Calculated properties

We ran revPBE on antiperovskite La$_3$InC and found that its formation energy is -0.4 eV per atom.

When CoCrNiO4 [Imma] is calculated with PBE+U, the formation energy is -1.7 eV per atom.

When LaYNb2O8 [C2] is calculated with PBE, the formation energy is -3.2 eV per atom.

When rhombohedral In$_6$GaP$_2$As$_5$ [R3m, #160] is calculated with PBE+D4, the formation energy is -0.2 eV per atom.

When orthorhombic NaFeH$_4$ [Cmmm, #65] is calculated with rev-vdW-DF2, the formation energy is 0.2 eV per atom.

When orthorhombic Na$_6$SiTe [Pmmm, #47] is calculated with PET-OMAD-S (machine-learned potential), the formation energy is -0.2 eV per atom.

We ran PET-OMat-S (machine-learned potential) on VPt3SSe7 [P3m1] (remark: doubtful: it includes the strain energy of another functional's geometry) and found that its formation energy is -0.4 eV per atom.

When cubic Lu$_2$Si$_2$O$_7$ (lutetium pyrosilicate) [Fd$\bar{3}$m, #227] is calculated with rSCAN (remark: doubtful: it includes the strain energy of another functional's geometry), the formation energy is -3.4 eV per atom.

We ran LDA on trigonal ZrSn$_3$Se$_5$Te$_3$ [P3m1, #156] (remark: doubtful: it includes the strain energy of another functional's geometry) and found that its formation energy is -0.5 eV per atom.

When rhombohedral Ga$_3$Al$_4$P$_7$ [R3m, #160] (R3m configuration, 29% heteroatomic pairs) is calculated with revPBE+D3(BJ) (remark: doubtful: it includes the strain energy of another functional's geometry), the formation energy is -0.5 eV per atom.

When trigonal Ti$_4$Ru$_2$CN [P$\bar{3}$m1, #164] is calculated with r2SCAN, the formation energy is -1.0 eV per atom.

We ran revTPSS on Sr4BiSb [Cmmm] (remark: doubtful: it includes the strain energy of another functional's geometry) and found that its formation energy is -0.9 eV per atom.

We ran PBE on cubic Laves phase HfMo$_2$ and found that its formation energy is -0.2 eV per atom. Measurements on HfMo2 (Fd-3m) find a formation enthalpy of -19.2 kJ/mol (powder, high-temperature direct synthesis calorimetry).

We ran RPBE on tetragonal HfCrN$_2$ [P4/mmm, #123] and found that its formation energy is -0.9 eV per atom.

We ran PET-OMAD-S+D3(BJ) (machine-learned potential) on orthorhombic Ga$_2$B$_4$N$_3$P$_3$ [Amm2, #38] and found that its formation energy is -0.1 eV per atom.

We ran revPBE on monoclinic Ru$_2$O$_3$ (ruthenium(III) oxide) [C2/c, #15] (remark: doubtful: it includes the strain energy of another functional's geometry) and found that its formation energy is -0.6 eV per atom.

When MgAgAs-type LuAuSn is calculated with r2SCAN, the formation energy is -0.9 eV per atom.

We ran PBE+D3 on trigonal Na$_4$PNBr$_2$ [P3m1, #156] (remark: doubtful: it includes the strain energy of another functional's geometry) and found that its formation energy is -1.0 eV per atom.

When monoclinic K$_2$TiCl$_6$ (potassium hexachlorotitanate) [P2$_1$/c, #14] is calculated with MACE-MPA-0 (machine-learned potential), the formation energy is -1.9 eV per atom. Experiment gives K2TiCl6 (Fm-3m) a formation enthalpy of -1747 kJ/mol.

When LaLu3S4 [Pm-3m] is calculated with PBE, the formation energy is -1.8 eV per atom.

We ran LDA on monoclinic Bi$_4$NO$_4$I [C2/m, #12] and found that its formation energy is -0.7 eV per atom.

When Ti2TaMoAl12 [P4/mmm] is calculated with PBE (remark: doubtful: it includes the strain energy of another functional's geometry), the formation energy is -0.4 eV per atom.

We ran PBE on Sr2ZrMoO6 [P4/mmm] (remark: doubtful: it includes the strain energy of another functional's geometry) and found that its formation energy is -3.0 eV per atom.

When tetragonal Ba$_2$BiTaO$_6$ [I4/m, #87] is calculated with MACE-MPA-0 (machine-learned potential), the formation energy is -2.7 eV per atom.

We ran PET-MAD-S 1.6+D3(BJ) (machine-learned potential) on Sb2SSeTe [No. 160] and found that its formation energy is -0.2 eV per atom.

We ran PBE+D3(BJ) on monoclinic Cs$_2$Hg$_2$Sb$_2$SeS$_5$ [Cm, #8] (remark: doubtful: it includes the strain energy of another functional's geometry) and found that its formation energy is -0.5 eV per atom.

When monoclinic Sn$_3$C$_2$Ge [Cm, #8] is calculated with PBE+D3, the formation energy is 0.8 eV per atom.

We ran SevenNet-l3i5 (machine-learned potential) on tetragonal Ge$_2$ZrHfO$_6$ [P4/mmm, #123] and found that its formation energy is -2.0 eV per atom.

We ran PBE+D3(BJ) on tetragonal Bi$_2$OTe$_2$ [P4/nmm, #129] and found that its formation energy is -0.5 eV per atom.

When orthorhombic TlMnGeO$_4$ [Pnma, #62] is calculated with PBE+U, the formation energy is -1.7 eV per atom.

We ran PBEsol on tetragonal PbSc$_2$SnO$_6$ [P4/mmm, #123] and found that its formation energy is -2.0 eV per atom.

We ran PBE on tetragonal LiBiSn$_2$O$_6$ [P4/mmm, #123] and found that its formation energy is -1.3 eV per atom.